Computed values

- potassium metatitanate (K2TiO3) (space group Cmcm, orthorhombic), p-type transport: HSE06 + spin-orbit coupling thermoelectric power at 600 K and a carrier density of 1e+18 cm⁻³ 778 uV/K, thermoelectric power at 600 K and a carrier density of 1e+19 cm⁻³ 580 uV/K, thermoelectric power at 600 K and a carrier density of 1e+20 cm⁻³ 383 uV/K, thermoelectric power at 600 K and a carrier density of 1e+21 cm⁻³ 198 uV/K
- F6 Fe2 Mn1 (space group P42/mnm, tetragonal): r²SCAN+U phonon free energy at 50 K 46 meV/atom, phonon free energy at 100 K 44 meV/atom, phonon free energy at 200 K 32 meV/atom, phonon free energy at 298 K 10 meV/atom, phonon free energy at 600 K -97 meV/atom, phonon free energy at 1000 K -296 meV/atom
- Ca4Al6O12(SO4) (space group I-4): r2SCAN heat of formation -3.1 eV/atom; vs observed: Ca4Al6O12(SO4) (mainly orthorhombic ye'elimite with minor cubic polymorph, Pcc2): formation enthalpy = -8524 kJ/mol (powder, 298.15 K)
- trirutile-type magnesium bismuthate: r2SCAN rms atomic displacement of bismuth per Cartesian direction at 298 K 0.060 Å, rms atomic displacement of magnesium per Cartesian direction at 298 K 0.075 Å, rms atomic displacement of oxygen per Cartesian direction at 298 K 0.087 Å
- Au2 Bi1 Cs4 Sb1 (space group Amm2, orthorhombic): r²SCAN+rVV10 phonon free energy at 50 K 8 meV/atom, phonon free energy at 100 K -6 meV/atom, phonon free energy at 200 K -50 meV/atom, phonon free energy at 298 K -105 meV/atom, phonon free energy at 600 K -321 meV/atom, phonon free energy at 1000 K -668 meV/atom
- Cd4 Hg1 O5 (space group C2/m, monoclinic): r²SCAN + spin-orbit coupling (remark: The undoped crystal's own electrons and holes change the coefficient by 10 μV/K or more up to 10²¹ per cm³ at 300 K, up to 10²¹ at 600 K and up to 10²¹ at 900 K, and the second set's often at heavier doping and lower temperature too. Those values hang on the overlap, and on giving electrons and holes the same relaxation time. r2SCAN can close a real gap) zero-doping Seebeck coefficient at room temperature in the third most conductive principal direction 33 uV/K, zero-doping Seebeck coefficient at 600 K in the third most conductive principal direction 24 uV/K, zero-doping Seebeck coefficient at 900 K in the third most conductive principal direction 11 uV/K
- Bi2 F8 Zn1 (space group C2/m, monoclinic): r2SCAN total (electronic + ionic) dielectric constant 19
- Sr3SiP4 (space group Pnma): r2SCAN (remark: without LO-TO splitting) top zone-centre optical mode 516 1/cm
- C6H4AgN5 (space group P-1, triclinic), p-type transport: HSE06 + spin-orbit coupling peak relaxation-time-normalized power factor at room temperature 9.1 ×10¹⁰ W/(m K² s), peak relaxation-time-normalized power factor at 600 K 13 ×10¹⁰ W/(m K² s), peak relaxation-time-normalized power factor at 900 K 13 ×10¹⁰ W/(m K² s)
- strontium aluminate (SrAl2O4) (space group C2, monoclinic), p-type transport: HSE06 + spin-orbit coupling (remark: The holes are so heavy that they may hop rather than move in bands, which the calculation assumes) thermoelectric power at 900 K and a carrier density of 1e+18 cm⁻³ 876 uV/K, thermoelectric power at 900 K and a carrier density of 1e+19 cm⁻³ 678 uV/K, thermoelectric power at 900 K and a carrier density of 1e+20 cm⁻³ 479 uV/K, thermoelectric power at 900 K and a carrier density of 1e+21 cm⁻³ 281 uV/K
- Janus SnSeS: HSE06 + spin-orbit coupling number density of carriers of each sign without doping at 900 K 2.3e+16 per cm³
- NaAlO2 (space group P41212): r2SCAN highest polar longitudinal optical phonon frequency 930 1/cm